Calculated properties

HfTi5N6 (C2/m), (100) surface, 4.5 Å film / PBE (remark: doubtful: it includes the strain energy of another functional's geometry) / surface energy: 2.96 J/m²
ordered In0.5Ga0.25Al0.25P (I-4, no. 82), neutral vacancy on the indium sublattice (VIn) (site 1 of 2), supercell size: 32 atoms, reference: pure elements / LDA (remark: doubtful: it includes the strain energy of another functional's geometry) / formation energy: 4.30 eV
Fe3Co2 (Fmmm), (010) surface, 5.9 Å film / PBEsol / work function: 5.00 eV
ordered GaP0.4As0.6 (R3m, no. 160), (11-20) facet, t_film = 8.0 Å / PBE / computed smallest direct gap: 1.420 eV [measured: bulk GaP0.4As0.6 (alloy, F-43m): band gap 1.91 eV (300 K)]
Li3FeN2 (C2/c, no. 15), silver on the lithium site (AgLi) (next to 2 Fe, 4 Li and 4 N), 1-in-12 replacement / PBE / density of states within about 0.4 eV of the Fermi level: 0.388 states/eV per atom / spin polarisation near the Fermi level: -31.84 % / net spin moment of the cell: 3.961 μB / largest spin moment on one atom: 1.211 μB
VMoCo2Si2 (Pmn21, no. 31), (100) facet, t_film = 3.5 Å / PBEsol / surface energy: 2.95 J/m²
rhombohedral LiNbO3 (R3c, no. 161) / PBE / elastic constant C44: 47.72 GPa / Poisson's ratio (Hill average): 0.270 / longitudinal speed of sound in a polycrystal: 6.317 km/s / transverse speed of sound in a polycrystal: 3.546 km/s / elastic Debye temperature: 530.3 K [measured: C44 60 GPa (single crystal), Poisson's ratio 0.258 (trigonal, single crystal, 293 K, Hill average of single-crystal constants, adiabatic, resonance), longitudinal speed of sound 6.6 km/s (single crystal), transverse speed of sound 3.57 km/s, Debye temperature 571 K (single crystal, from elastic constants, niobium-rich crystal, from measured elastic constants)]
AsFeO3 (R3m, no. 160) / PBEsol+U / largest spin moment on one atom: 4.102 μB
Zn2CdMn3Te6 (P312, no. 149) / LDA (remark: not the ground state; doubtful: it includes the strain energy of another functional's geometry) / energy of mixing from CdMnTe2 and ZnMnTe2 in the P312 structure: 5.996 meV/atom
SnSi5C6 (P3m1, no. 156), boron on the carbon site (BC) (site 1 of 6), 1-in-18 replacement / PBE0 (remark: doubtful: the step to a band edge, which was taken from another method's bands, may not hold here) / computed widest gap near the Fermi level: 1.486 eV / computed gap between filled and empty levels: 0.000 eV
IrNiGeSi (Pmn21, no. 31), (100) facet, t_film = 7.1 Å / PET-OMat-S (machine-learned potential) / surface energy: 1.64 J/m²
Sr5Al9 (R-3m, no. 166), neutral vacancy on the aluminum sublattice (VAl) (11-fold site), supercell of 28 atoms, under strontium-rich conditions / PBE / formation energy: 1.10 eV
LaLuO3 (P3m1), (11-20) surface, 7.5 Å film / HSE06 / electron affinity: 1.20 eV
Al5BN6 (R3, no. 146), silicon on the boron site (SiB), 1-in-4 replacement / PET-OMat-S (machine-learned potential) / substitution energy: -1.12 eV
Sc (Fm-3m), Hf substituting for Sc, 1 in 27 / r²SCAN / substitution energy: 0.09 eV
white tin (Sn), (100) facet, t_film = 5.9 Å / revPBE / density of states within about 0.2 eV of the Fermi level: 0.580 states/eV per atom